| Crystal | Space group | Case | experimental value | Theory | Remark | Result |
|---|---|---|---|---|---|---|
| Cs2SrPb2Se2S2 | C2/m, no. 12 | - | - | PET-MAD-S 1.6+D3(BJ) (machine-learned potential) | - | atomic volume 34.3 Å3/atom |
| chalcopyrite copper gallium diselenide | - | - | volume 21.76 Å³/atom (293 K, diffraction) | DFT-PBEsol | - | atomic volume 21.5 Å3/atom |
| Cs2RuZnC6N6 | Fm-3m, no. 225 | - | - | MACE-MPA-0 (machine-learned potential) | - | heat of formation -0.25 eV atom⁻¹ |
| Sn7C | P-43m, no. 215 | +4.5% shear strain between [001] and [110] | - | PET-MAD-S 1.6 (machine-learned potential) | without LO-TO splitting | top zone-centre optical mode 461 cm^-1 |
| ScNb2Zn6 | P6/mmm, no. 191 | - | - | PET-OMat-S (machine-learned potential) | - | heat of formation -0.14 eV atom⁻¹ |
| Pd2PtAl | P4/mmm, no. 123 | - | - | DFT-PBEsol | - | elastic stiffness constant C13 189.2 GPa; elastic stiffness constant C33 248.4 GPa; elastic stiffness constant C44 101.0 GPa; ħω_p (directional average) 6.643 eV; Drude plasma frequency for light polarized in the basal plane 6.827 eV; Drude ħω_p (c-axis component) 6.259 eV |
| MgCdZn2Te4 | P-42m | - | - | DFT-PBEsol | doubtful | static dielectric constant 10.7 |
| PtAu | P-3m1, no. 164 | - | - | hybrid DFT (HSE06) | - | average DOS within approximately ±0.2 eV of the Fermi level 0.579 states/eV per atom; Fermi-surface average of vF 6.714 10⁵ m/s |
| Ti5Pd | P4/mmm, no. 123 | - | - | PET-OMAD-S (machine-learned potential) | doubtful: it relaxed to a cell whose proportions differ from the given one's by over 8%; without LO-TO splitting | top zone-centre optical mode 277 cm^-1 |
| MgScTi2N | P4/mmm, no. 123 | - | - | DFT (r2SCAN) | - | average DOS within approximately ±0.2 eV of the Fermi level 0.595 states/eV per atom; ħω_p (directional average) 3.497 eV; Drude plasma frequency for light polarized in the basal plane 3.434 eV; Drude ħω_p (c-axis component) 3.621 eV; direction-averaged ρλ 14.34 10⁻¹⁶ Ω m²; ρλ figure of merit for basal-plane transport 14.52 10⁻¹⁶ Ω m² |
| ordered In0.2Ga0.8P | I-4m2, no. 119 | - | - | DFT (r2SCAN) | - | atomic volume 21.3 Å3/atom |
| Rb2AuCuSe2 | C2/m, no. 12 | +2% uniaxial strain along [100] | - | DD-r2SCANH | - | theoretical electronic band gap 3.07 eV |